Simulation summary

Calculations on a sheet of SnCuO2 [P4mm] (2 layers) with r2SCAN+D3(BJ) (remark: doubtful) yield a density of electronic states g(E) within roughly 0.2 eV on either side of the Fermi level of 0.235 states/eV per atom.
Calculations on K5CuSb2 [R-3m] with DFT-PBEsol yield a ΔHf of -0.35 eV per atom.
Calculations on an atomically thin sheet of CrS3Si with rSCAN (remark: not the ground state) yield an ionization energy of 6.41 eV.
Calculations on Al4Cd2OS7 [R3m, rhombohedral] with DFT-PBEsol yield a mean atomic volume of 17.9 Å³ per atom.
With DFT-PBE, we obtain for a sheet of Bi2Te2Se a lattice parameter a of 4.343 Å, a mean nearest-neighbour distance of 3.040 Å, a separation of the outermost nuclei along the surface normal of 7.427 Å and a mean nearest-neighbour (NN) distance of tellurium for a coordination number of 3 of 3.167 Å.
Calculations on AlCu3In2O6(100) surface [C2/m, monoclinic] (21.4 Å thin film) with DFT (LDA) yield an ionization energy of 6.11 eV.
Calculations on an atomically thin sheet of Bi6S5Se3Te with PBEsol+D3(BJ) (remark: doubtful: the cell and its end members may not have kept one structure) yield an enthalpy of mixing from the two-dimensional end members Bi2Te2Se and Bi2S2Se of the same structure type of -10.25 meV/atom.
With DFT-PBEsol, we obtain for the (001) surface of ZrPtSi [Pnma] (3.8 Å film) a surface energy σ of 2.33 J m⁻².
As measured, MnO2 (P42/mnm) has an ordered moment of 2.34 μB (for Mn). Calculations on rutile manganese dioxide with DFT (LDA) yield a density of electronic states g(E) within roughly 0.4 eV on either side of the Fermi level of 0.277 states/eV per atom and a maximum local spin moment of 2.574 Bohr magnetons.
With DFT-PBE, we obtain for Ga2PSb [P-4m2, tetragonal] a crystal density of 4.821 g/cm^3, a mean nearest-neighbour distance of 2.496 Å, a mean nearest-neighbour (NN) distance of antimony for a coordination number of 4 of 2.631 Å and a mean nearest-neighbour (NN) distance of phosphorus for a coordination number of 4 of 2.451 Å.
With HSE06@PBE, we obtain for AlBr2N2Nb [Pm, monoclinic] a calculated E_gap of 2.31 eV.
Calculations on the neutral Ta vacancy (V_Ta) in K2NbO6Ta [Fm-3m, cubic] (40-atom cell, chemical potentials of the pure elements) with DFT-PBEsol yield an energy of formation of 17.90 eV.
Calculations on hcp cobalt(0001) surface (14.1 Å thin film) with DFT-PBE yield a net magnetization of 1.61 μB per atom.
Calculations on a sheet of InGaSe2 [P3m1] (2 layers) with DFT (LDA) (remark: doubtful) yield an electron affinity (EA) of 4.62 eV.
Calculations on N4Nb3Ta [Imm2, orthorhombic] with DFT-PBEsol yield a lattice parameter a of 2.954 Å, a unit cell dimension b of 11.03 Å, a lattice constant c of 5.118 Å, a crystal density of 10.27 g/cm^3, a mean nearest-neighbour distance of 2.186 Å and a shortest interatomic distance of 2.178 Å.
Calculations on AlN4Ti3(11-20) surface [P3m1, trigonal] (6.4 Å thin film) with DFT-PBEsol yield a vacuum work function of 3.42 eV.